| Compound | Symmetry | Theory | Result | observed |
|---|---|---|---|---|
| ThPO4I | Pca21 | r2SCAN+rVV10 | ΔHf -2.90 eV atom⁻¹ | - |
| SrCrHO2 | P4/mmm | r2SCAN+U+rVV10 | average volume per atom 10.9 Å³/atom | - |
| β-nickel hydroxide | - | r2SCAN meta-GGA | average volume per atom 7.7 Å³/atom | volume 7.80 Å³/atom (293 K, diffraction) |
| rubidium dihydrogen phosphate (RbH2PO4) | P21/c | r2SCAN meta-GGA | magnetic moment 0.00 μB per atom | - |
| ThMgTl2S4 | C2/c | r2SCAN+rVV10 | average volume per atom 25.6 Å³/atom | - |
| SrBrCl | Pnma | HSE06 hybrid DFT | calculated bandgap energy 6.14 eV | - |
| PtThSi | I41md | r2SCAN meta-GGA | modulus of rigidity 42 GPa; modulus of elasticity in tension 115 GPa | - |
| CrLaTeO6 | P-31c | a learned potential, quasi-harmonic to first order, on a structure that the potential relaxed and DFT didn't | MLIP-predicted c-axis CTE at 300 K 1.6 10⁻⁶/K | - |
| InLu3N4 | Pm-3m | r2SCAN meta-GGA | ρ_calc 10.93 g/cm^3; E_hull (compound itself excluded from the hull) 69 meV atom⁻¹; cohesive energy of the solid 5.82 eV atom⁻¹ | - |
| Zn2Be2Co | I4/mmm | r2SCAN meta-GGA | average volume per atom 10.6 Å³/atom | - |
| Cs4CrReP4 | C2/m | r2SCAN+rVV10 | average volume per atom 32.3 Å³/atom | - |
| AlAgCs2F6 | P4/mmm | r2SCAN meta-GGA | magnetic moment 0.00 μB per atom | - |